DFT results

HoPO4 (I41/amd) / DD-r²SCANH (remark: 4f levels left out) / excess of the smallest direct bandgap over the fundamental bandgap at the DD-r2SCANH level 0.00 eV
Hf4TaN4 (I4/m), (101) surface / LDA / specific surface energy 2.85 J/m^2
Ca7SiN6 (No. 60) / r2SCAN / bulk modulus K 87 GPa
In3VO6 (Ia-3) / r²SCAN+U / V/N 12.4 Å³ per atom
Zr3Li4S8 (No. 166), neutral point defect Va_S, sulfur-rich environment / r2SCAN / E_form 2.52 eV
güggenite (MgCu2O3) / r2SCAN / calculated band gap 1.33 eV; vs expt.: band gap = 1.0 eV
AgTcSc2 (No. 123) / r²SCAN+rVV10 / G 37 GPa / Young's modulus (Y) 100 GPa
ZnMn2S4 (Fd-3m) / r2SCAN (remark: with most of the surface rearranged) / elongation of the Wulff shape 1 / flatness of the equilibrium crystal shape 1 / area fraction of the dominant facet family in the Wulff shape 69 % / average surface energy of the equilibrium crystal shape 0.484 J/m^2 / E_form (5 nm NP) -0.822 eV per atom
Ti15Sr4Ba12SiO48 (No. 8) / r²SCANh / E_form -3.40 eV per atom
Na2GeSe3 (No. 14) / r²SCAN+rVV10 / V/N 25.9 Å³ per atom
In2CuS3I (No. 8), (20-1) slab / r2SCAN (remark: may be polar) / specific surface energy 0.38 J/m^2
Be4ZnTe5 (No. 82) / r²SCAN+rVV10 / density ρ 5.24 g/cm³ / energy relative to competing phases 6 meV/atom / atomization energy per atom 3.44 eV per atom
AlRh3Mg2 (No. 65) / r2SCAN / bulk modulus K 152 GPa
AlAg16B15Se32 (No. 82), (100) slab / r2SCAN / specific surface energy 0.49 J/m^2
WTi3 (No. 11), (20-3) slab / r2SCAN / specific surface energy 2.08 J/m^2
Ta3FeS6 (No. 182) / r2SCAN / density ρ 7.40 g/cm³ / energy relative to competing phases -11 meV/atom / atomization energy per atom 5.79 eV per atom / electronic DOS g(E_F) 0.34 per eV per atom